DFT results

InGaO3 in Cmc21, +1% biaxial strain in the (010) plane / SevenNet-l3i5+D3(BJ) (machine-learned potential) / volume: 12.9 Å³ per atom; vs observed: unstrained InGaO3 (P63/mmc): volume = 11.42 Å³/atom (diffraction)
Co$_4$ZrHf in P$\bar{3}$m1 / OFR2 / magnetic moment: 0.50 μB per atom
SnMg$_2$SiAs$_4$ in I$\bar{4}$, +2% equibiaxial strain in (100), other strain components zero / PBEsol / electron effective mass: 0.08 electron masses
Ga$_2$AlCu$_3$Te$_6$ in P31m / r2SCAN+D3(BJ)-ATM / density of states within about 0.4 eV of the Fermi level: 0.217 states/eV per atom
Ag$_3$La$_3$Sb$_4$ in I$\bar{4}$3d / PET-OMat-S (machine-learned potential) / bulk modulus: 64 GPa
Sr2ZrSnO6 in C2/m, on the lattice of Sr2ZrTiO6 / r2SCAN / shear modulus (Hill average): 75.68 GPa / Young's modulus (Hill average): 202.0 GPa / Poisson's ratio (Hill average): 0.334 / longitudinal speed of sound in a polycrystal: 7.011 km/s / transverse speed of sound in a polycrystal: 3.497 km/s
ZnCa in Pnma / r2SCAN / volume: 26.3 Å³ per atom
WSnSe$_4$ in P2/m / rVV10 (remark: without LO-TO splitting) / highest zone-center phonon: 205 cm⁻¹